First-principles data

Compound	Symmetry	System	Theory	Remark	Highest Γ-point phonon frequency [cm^-1]	experiment
NbReMo$_2$Se$_8$	Pmm2, No. 25	-1.5% biaxial strain in the (010) plane	r2SCAN+rVV10	without LO-TO splitting	340	-
lautite (CuAsS)	-	-	DFT (PBEsol)	without LO-TO splitting	366	-
LaPtGe$_2$Si	I4mm, No. 107	-	SevenNet-l3i5 (machine-learned potential)	without LO-TO splitting	352	-
chalcopyrite beryllium silicon nitride	-	+2% biaxial strain in the (110) plane	r2SCAN meta-GGA	without LO-TO splitting	875	-
BaCuBiTe$_3$	P2$_1$/m, No. 11	-	r2SCAN meta-GGA	without LO-TO splitting	157	-
Ti4TaCo3	P4/mmm	+0.8% uniaxial strain along [110]	EAM (force field)	without LO-TO splitting	268	-
TiNH	F$\bar{4}$3m, No. 216	on the lattice of ZrNH	B1WC	without LO-TO splitting	861	-
Ca$_2$YMg$_3$	P4/mmm, No. 123	-	PET-MAD-S 1.6 (machine-learned potential)	without LO-TO splitting	213	-
CaHfNi$_2$	P4/mmm, No. 123	-	DFT (PBEsol)	without LO-TO splitting	195	-
Al$_2$BAs$_3$	P3m1, No. 156	+0.5% uniaxial strain along [0001]	r2SCAN meta-GGA	without LO-TO splitting	631	-
CdAlSiN3	P21	+1.5% biaxial strain in the (100) plane	HSE06 hybrid DFT	without LO-TO splitting	898	-
half-Heusler TiPtGe	F$\bar{4}$3m, No. 216	+1.5% uniaxial strain along [110], other dimensions held	r2SCAN meta-GGA	without LO-TO splitting	243	-
ZrGe	Cmcm	+3% biaxial strain in the (001) plane, other dimensions held	HSE12	without LO-TO splitting	241	-
tin disulfide	Fd$\bar{3}$m, No. 227	+1.8% shear strain between [001] and [110]	DFT (PBEsol)	without LO-TO splitting	318	unstrained SnS2 (P-3m1): highest zone-centre phonon 339 cm⁻¹ (single crystal, room-temperature far-infrared reflectivity)
zinc aluminate spinel	Fd$\bar{3}$m, No. 227	-1.5% uniaxial strain along [110]	r2SCAN meta-GGA	without LO-TO splitting	787	unstrained ZnAl2O4 (Fd-3m): highest zone-centre phonon 758 cm⁻¹ (single crystal, Raman)
IrAsTe	Pmn2$_1$, No. 31	-	optB86b-vdW	without LO-TO splitting	263	-
ReMoS$_3$Te	P3m1, No. 156	at 3 GPa	HSE06+D3(BJ)	without LO-TO splitting	495	-
Cd$_3$ZnSTe$_3$	R3m, No. 160	-	Stillinger-Weber (force field)	without LO-TO splitting	341	-
SrAgSi$_3$	I4mm, No. 107	+2.4% biaxial strain in the (110) plane	HSE06 hybrid DFT	without LO-TO splitting	345	-
CdZn$_6$S$_7$	R3m, No. 160	+3.6% shear strain between [11-20] and [0001]	DFT (PBEsol)	without LO-TO splitting	344	-
Cd2GeO4	C2/m	-	HSE06 hybrid DFT	without LO-TO splitting	711	-
chalcopyrite copper indium sulfide	I$\bar{4}$2d, No. 122	-3% biaxial strain in the (100) plane	DFT (PBEsol)	without LO-TO splitting	327	unstrained CuInS2 (I-42d): highest zone-centre phonon 328 cm⁻¹ (infrared spectroscopy)
CoNi3Cu2	P2/m	-	EAM (force field)	without LO-TO splitting	308	-
BeZn$_3$Te$_4$	P$\bar{4}$3m, No. 215	-	DFT (PBEsol)	without LO-TO splitting	429	-
magnesium oxide	Fm$\bar{3}$m, No. 225	-	DFT-LDA	without LO-TO splitting	416	highest zone-centre phonon 396.5 cm⁻¹ (rocksalt, single crystal, 295 K, infrared reflectance)
TiNb4	R-3m	-	DFT (PBEsol)	without LO-TO splitting	211	-
Cs$_2$MoOBr$_5$	I4mm, No. 107	-3% biaxial strain in the (001) plane	r2SCAN meta-GGA	without LO-TO splitting	974	-
MnNi$_7$	Fm$\bar{3}$m, No. 225	-2.25% biaxial strain in the (001) plane	r2SCAN meta-GGA	without LO-TO splitting	335	-
CsNaCaH$_4$	I4mm, No. 107	-	PBEsol+D3(BJ)	without LO-TO splitting	1295	-
HfTaSi	Ima2	-	r2SCAN meta-GGA	without LO-TO splitting	391	-
Au2AgZn	P4/mmm	at 8 GPa	HSE06 hybrid DFT	without LO-TO splitting	191	-
CsYHgF$_6$	P312, No. 149	-	r2SCAN meta-GGA	without LO-TO splitting	446	-